crystal & space group & system & method & remark & result & lab value \\
\hline
WSnAl$_2$O$_8$ & #8 & - & HSE06@PBE & - & calculated band gap 3.82 eV & - \\
ordered In$_{0.25}$Ga$_{0.5}$Al$_{0.25}$As & #8 & ε_[001] = -0.75%, uniaxial & LDA & - & directionally averaged hole effective mass (harmonic mean) 0.092 m_0; E(ε) − E(0) 0.455 meV/atom; uniaxial normal stress (compression negative) -0.778 GPa & - \\
cubic perovskite cesium lead tribromide & - & +5.4% shear deformation between [001] and [110] & PBEsol & - & E(ε) − E(0) 1.473 meV/atom; shear stress component 0.216 GPa & - \\
scandium aluminate & #155 & ε_[0001] = -1.2%, uniaxial & PBE & doubtful & directionally averaged hole effective mass (harmonic mean) 1.176 m_0 & - \\
CuAuLi$_4$Sb$_2$ & #160 & - & optB88-vdW & - & V/N 17.3 A^3/atom & - \\
3R-copper indium oxide & - & -2% (0001) biaxial strain & PET-OMat-S (machine-learned potential) & - & lowest zone-center optical phonon frequency (negative if imaginary) 119.7 1/cm & - \\
silver(I) chloride & #186 & - & PBEsol & without LO-TO splitting & highest phonon wavenumber at q = 0 (without LO–TO splitting) 210 1/cm & AgCl (Fm-3m): highest zone-centre phonon = 119 cm⁻¹ (25 K, far-infrared reflection) \\
K3VGe2O7 & P63/mmc & - & PBE+U & - & V/N 15.8 A^3/atom & - \\